Computed values

According to optB88-vdW, Rb2MgCdF6 in Fm-3m (under biaxial strain of +2.25% in the (001) plane) has a computed band gap E_g of 5.1 eV.
According to HSE06, Pb4Cd2S3Se3 in C2/m has a computed band gap E_g of 0.9 eV.
At the HSE06+D3(BJ) level, WSeS in P-3m1 (4/4 superlattice) shows a computed band gap E_g of 1.1 eV. In the lab, WSeS (P3m1) shows an optical gap of 1.9 eV (film, 1 layer, 0 K, photoluminescence).
At the rVV10 level, CsKTl2O2 in Cm shows a computed band gap E_g of 1.2 eV.
At the OFR2 level, Ta3Mn in P4/mmm shows a computed band gap E_g of 0.0 eV.
According to MS2, Co2NbSi2 in I4/mmm has a computed band gap E_g of 0.0 eV.
At the HISS level, VMoF6 in R-3 (ε_[11-20] = +0.75%, uniaxial) shows a computed band gap E_g of 3.8 eV.
According to HISS, AgTeF6 in Fm-3m ((111) plane strained biaxially by +2.4%, remaining dimensions unchanged) has a computed band gap E_g of 0.0 eV.
At the RS-DDH level, Cd4Mg2Se5Te in Cm shows a computed band gap E_g of 2.2 eV.
According to GGA-PBEsol, In2B3N5 in I-4m2 (at 2 GPa) has a computed band gap E_g of 0.6 eV.
According to LDA, AgCu2Al in P4/mmm (remark: doubtful: it relaxed to a cell whose proportions differ from the given one's by over 8%) has a computed band gap E_g of 0.0 eV.
At the r²SCAN level, NbMnFeSn in F-43m shows a computed band gap E_g of 0.3 eV.
At the GGA-PBEsol level, LiMgLaPd2 in F222 shows a computed band gap E_g of 0.0 eV.
At the GGA-PBEsol level, MgZn5CdS7 in Cm shows a computed band gap E_g of 2.0 eV.
According to HSE06, LaCoAl5 in P4/mmm (at p = 3 GPa) has a computed band gap E_g of 0.0 eV.
At the HSE06 level, Sc2RuIn in P4/mmm (at p = 1 GPa) shows a computed band gap E_g of 0.0 eV.
At the rVV10 level, FePd3 in P4/mmm shows a computed band gap E_g of 0.0 eV. As measured, FePd3 (Pm-3m) has a band gap of 0 eV (a metal, no gap).
At the RS-DDH level, Sr3Sc4O9 in R3 shows a computed band gap E_g of 5.8 eV.
At the TPSSh level, Ba2LaRuO6 in P-1 (remark: not the ground state) shows a computed band gap E_g of 1.5 eV.
According to GGA-PBEsol, SnZn3TeSe3 in Pm has a computed band gap E_g of 0.7 eV.
According to r²SCAN, ScNiAs in F-43m has a computed band gap E_g of 0.6 eV.
According to r²SCAN, WSn in P6/mmm has a computed band gap E_g of 0.0 eV.
According to GGA-PBEsol, Ni2CuIn4 in I4/mmm has a computed band gap E_g of 0.0 eV.
At the r²SCAN level, Y2Se3 in C2/c shows a computed band gap E_g of 1.7 eV.